Computed values

HISS gives MgYCu2 (P63/mmc) a calculated band gap of 0.00 eV. hybrid DFT (HSE06) gives Mg2GeO4 (Imma) (external pressure of 4 GPa) a calculated band gap of 5.01 eV. In experiments on Mg2GeO4 (spinel, Fd-3m), the optical gap is 5.1 eV (film, spectroscopic ellipsometry). WC predicts that Ca2Cd2SiGe (Imma) has a calculated band gap of 0.00 eV. hybrid DFT (HSE06) predicts that GaAl2P3 (Imm2) (biaxially strained by +3% in the (001) plane) has a calculated band gap of 1.94 eV. vdW-DF3-opt1 predicts that MgMoN2 (P63/mmc) (+3% biaxial strain in the (10-10) plane) has a calculated band gap of 0.76 eV. DFT (PBEsol) gives KSbS2 (C2/c) a calculated band gap of 1.36 eV. As measured, KSbS2 (C2/c) has a band gap of 1.67 eV (polycrystal, 300 K, database entry flagged as not calculated). hybrid DFT (HSE06) gives HfTaNb (Imma) (keeping the HfTaW lattice) a calculated band gap of 0.00 eV. MGGAC predicts that BaPtZn (P-6m2) has a calculated band gap of 0.00 eV.